Computed values

compound, space group, theory, Hubbard-I f-ion valence
LaYbSb, I4/mmm, "the Hubbard-I limit (on PBEsol, with multiplets scaled to measurement)", 2